First-principles data

Formula, Space group, Case, lab value, Method, Result
AlSb, I-4m2, -, -, r2SCAN+D3(BJ), density of states within about 0.2 eV of the Fermi level 0.353 states/eV per atom; mean Fermi velocity 12.21 10⁵ m/s
Tl2AgTiF6, Fm-3m, +1.5% biaxial strain in the (001) plane, -, LDA, calculated band gap 0.00 eV
germanium disulfide (GeS2), -, "freestanding sheet, -0.8% biaxial strain in its plane", -, GGA-PBEsol, ionization potential 5.52 eV
Ni5CoSi2Ge, Amm2, -, -, PET-OMat-S (machine-learned potential), bulk modulus 190 GPa
aluminum hafnium zirconium carbide Al4HfZrC5, "R3m, No. 160", -, -, GGA-PBEsol, lattice constant a 3.321 Å; lattice constant c 40.75 Å; density 5.602 g/cm³; mean distance to the nearest neighbour 2.080 Å
silver niobate (AgNbO3), "R3c, No. 161", -, -, GGA-PBEsol, energy of formation -1.93 eV per atom
ordered ZnS0.75Se0.25, "Pm, No. 6", -, -, r²SCAN, static permittivity 8.7
intermetallic NiCo2Sn2, "P3m1, No. 156", -, -, MACE-MPA-0 (machine-learned potential), volume 15.6 Å³ per atom
ordered ReSe0.5Te1.5, "P3m1, No. 156", -, -, LAK, density of states within about 0.2 eV of the Fermi level 0.340 states/eV per atom; spin polarisation near the Fermi level 95.58 %; largest spin moment on one atom 1.253 μB
Bi2O2Se, I4/mmm, -, "a = 3.88, c = 12.16 Å (tetragonal layered)", GGA-PBE, lattice constant a 3.925 Å; lattice constant c 12.39 Å; density 9.203 g/cm³; mean distance to the nearest neighbour 2.537 Å; shortest distance from Se to its first shell of neighbours 3.320 Å; longest distance from Se to its first shell of neighbours 3.925 Å
tungsten chromium oxide WCr3O12, "Pm, No. 6", -, -, HSE06, calculated band gap 2.30 eV
ordered Hf0.5Zr0.5, "P-3m1, No. 164", -, -, PET-OMAD-S (machine-learned potential), energy of formation 0.00 eV per atom
intermetallic LaScFe4, "F-43m, No. 216", -, -, GGA-PBEsol, energy of formation -0.03 eV per atom
MnP-type platinum silicide, -, +3% uniaxial strain along [100], unstrained PtSi (Pnma): volume = 14.95 Å³/atom (diffraction), PET-OMAD-S (machine-learned potential), volume 15.0 Å³ per atom
tungsten tantalum silicide W3TaSi5, "Cm, No. 8", -, -, r2SCAN+rVV10, density of states within about 0.2 eV of the Fermi level 0.347 states/eV per atom
ordered In0.5Al0.5N, "Pmn21, No. 31", -, "In0.5Al0.5N (alloy, wurtzite, P63mc): optical gap = 2.56 eV (film, sputtered on sapphire, degenerate n-type 10^20-10^21 cm-3, Burstein-Moss shifted)", GW (G0W0 from PBE), calculated smallest direct gap 2.041 eV